CuAlSi2As4 (I-4) / r²SCAN / atomic volume 21 Å³/atom
CCaClNS (Pnma) / r2SCAN+rVV10 / atomic volume 19 Å³/atom
O5V2 (P4/n) / r²SCAN / atomic volume 13 Å³/atom [lab value: O5V2 (Pmmn): volume 12.65 Å³/atom (diffraction)]
H2KN (P2_1/m) / r2SCAN+D3 / atomic volume 13 Å³/atom [lab value: volume 13.86 Å³/atom (diffraction)]
Li2B2TeSe3 (C2) / r²SCAN / atomic volume 19 Å³/atom
Hf2NbSb (I-4) / r²SCAN / atomic volume 21 Å³/atom
Li2NiF6 (P312) / r2SCAN+U / atomic volume 10 Å³/atom
AgBi2I3O2 (I4/mmm) / r2SCAN+rVV10 / atomic volume 26 Å³/atom
Ba2FGe2H (Amm2) / r²SCAN / atomic volume 25 Å³/atom
PdTa2Se6 (C2/m) / r2SCAN+rVV10 / atomic volume 22 Å³/atom
HfGeTe4 (Cmc21) / r2SCAN+D4 / atomic volume 30 Å³/atom [lab value: volume 29.03 Å³/atom (290 K, diffraction)]
ferroelectric LiO3Ta / r²SCAN / atomic volume 11 Å³/atom [lab value: volume 10.57 Å³/atom (293 K, diffraction)]
BaMg2CoH8 (R-3m) / r2SCAN+rVV10 / atomic volume 10 Å³/atom
B4O12Si3 (I-43d) / r²SCAN / atomic volume 14 Å³/atom
Li2O6TeW (R3) / r2SCAN+rVV10 / atomic volume 12 Å³/atom [lab value: Li2O6TeW (P21/c): volume 12.21 Å³/atom (293 K, diffraction)]
B2Na3O6Sc (P2_1/c) / r²SCAN / atomic volume 12 Å³/atom [lab value: volume 11.13 Å³/atom (153 K, diffraction)]
O4SbV (Pna2_1) / r2SCAN+rVV10 / atomic volume 12 Å³/atom
H4MoV3 (C2/m) / r²SCAN / atomic volume 8 Å³/atom
Bi2Mg2Na4Sb3 (P4/nmm) / r²SCAN / atomic volume 28 Å³/atom
Cl4CuGa (P-42c) / optB86b-vdW / atomic volume 24 Å³/atom [lab value: volume 24.90 Å³/atom (288 K, diffraction)]
CaF6Zr (P4_2/mcm) / PBE0 / atomic volume 13 Å³/atom
GeHfSe (P4/nmm) / r2SCAN+rVV10 / atomic volume 19 Å³/atom [lab value: volume 18.61 Å³/atom (diffraction)]
NNaO3 (P2/c) / r²SCAN / atomic volume 13 Å³/atom [lab value: NNaO3 (R-3c): volume 12.50 Å³/atom (diffraction)]
NiP3Si2 (Cmc2_1) / r²SCAN / atomic volume 17 Å³/atom